Calculations on zinc-blende BeS (F-43m) (-0.75% biaxial strain in the (111) plane) with r²SCAN yield a volume of 14.3 Å³/atom. With PET-OMat-S+D3(BJ) (machine-learned potential), we obtain for orthorhombic In2Ga2AlSb5 (#20) a shear modulus (Hill average) of 23.22 GPa, a Young's modulus (Hill average) of 59.73 GPa, a highest zone-centre vibration of the computed cell of 318.6 cm⁻¹, an energy relative to the I-4m2 order of -2.511 meV/atom, a Poisson's ratio (Hill average) of 0.286 and a Vickers hardness (empirical estimate) of 3.507 GPa. With r²SCAN, we obtain for NaAgTa2N4 (C2) (C2 order) a mean electron effective mass of 0.58 m_e. Calculations on trigonal WMo2TiSe8 (#156) (uniaxial [11-20] strain of +2.4%) with BEEF-vdW yield a density of states within about 0.4 eV of the Fermi level of 0.198 states/eV per atom, an energy relative to the unstrained cell of 4.844 meV/atom and a uniaxial stress, positive in tension of 2.851 GPa. Calculations on U2Ru2Ga (P4/mbm) with GGA-PBEsol yield a volume of 18.2 Å³/atom. With r²SCAN, we obtain for C6H14Se5 (C2) (at 3 GPa) (remark: doubtful) a hole mass (harmonic mean over directions) of 1.359 m_e. With DD-RSH-CAM, we obtain for monoclinic C14H8S6 (#14) (3 GPa) a calculated band gap of 1.98 eV. With HSE, we obtain for monoclinic Ti2NbVO8 (#10) (biaxially strained by +1.5% in the (001) plane) a largest spin moment on one atom of 1.823 μB. With r²SCAN, we obtain for orthorhombic LaPd4Ga (#65) a lattice constant a of 5.606 Å, a lattice constant b of 8.752 Å, a lattice constant c of 4.447 Å, a density of 9.655 g/cm³ and a mean distance to the nearest neighbour of 2.671 Å. With r²SCAN, we obtain for tetragonal Ni3Ga (#139) (uniaxial [110] strain of +0.75%) a mean transverse strain of -0.285 %. With r²SCAN+rVV10, we obtain for tetragonal HgI (dimercury diiodide) (#139) a mean electron effective mass of 0.20 m_e. Calculations on C11b Ti2Pd ([001] axis strained by +1.5%, remaining dimensions unchanged) with DFT-LDA yield a density of states within about 0.2 eV of the Fermi level of 0.689 states/eV per atom and a mean Fermi velocity of 3.883 10⁵ m/s. With HSE, we obtain for hexagonal RbKNaSb (#186) a volume of 39.8 Å³/atom. With DFT-LDA, we obtain for wurtzite indium monoarsenide (biaxially strained by -0.8% in the (10-10) plane) a volume of 27.2 Å³/atom. Experiment gives unstrained InAs (F-43m) a volume of 27.79 Å³/atom (diffraction). With HSE, we obtain for NaBrF2 (R-3m) an onset of strong absorption (10 per μm) of 6.695 eV, a reflectance at 589 nm of 4.712 %, a refractive index at 589 nm of 1.554 and an extinction coefficient at 589 nm of 0.000. With r²SCAN, we obtain for orthorhombic LaMoN3 (#40) (at the lattice parameters of YMoN3) a median energy of the optical transitions of 5.290 eV. With HSE, we obtain for orthorhombic TiTa (#59) a calculated band gap of 0.00 eV. With RPA@r²SCAN, we obtain for In2O (P-3m1) a formation energy of -0.73 eV/atom. With r²SCAN, we obtain for tetragonal V7Co (#139) an elastic constant C33 of 323.4 GPa, an elastic constant C44 of 45.44 GPa, a Poisson's ratio (Hill average) of 0.364, a longitudinal speed of sound in a polycrystal of 6.527 km/s, a transverse speed of sound in a polycrystal of 3.017 km/s and an elastic Debye temperature of 433.7 K. With GGA-PBEsol, we obtain for AuPTe (Cm) (+2.4% uniaxial strain along [010], other dimensions held) an energy relative to the unstrained cell of 6.071 meV/atom and a uniaxial stress, positive in tension of 3.593 GPa. With HSE, we obtain for YbI2 (Pnnm) (+1.8% shear strain between [001] and [100]) a mean distance to the nearest neighbour of 3.106 Å, a shortest distance from I to its first shell of neighbours of 3.106 Å and a longest distance from I to its first shell of neighbours of 3.150 Å. With HSE12, we obtain for CoLi7 (Fm-3m) (remark: not the ground state; doubtful) a bulk modulus of 18 GPa. With r²SCAN, we obtain for rhombohedral Sr3Sn2GeF18 (#155) a lattice constant a of 9.291 Å, a lattice constant c of 15.64 Å, a density of 3.899 g/cm³ and a mean distance to the nearest neighbour of 1.982 Å. Calculations on monoclinic NiPd2CuSn4 (#12) (uniaxial [001] strain of +1.2%) with r²SCAN yield a volume of 19.0 Å³/atom.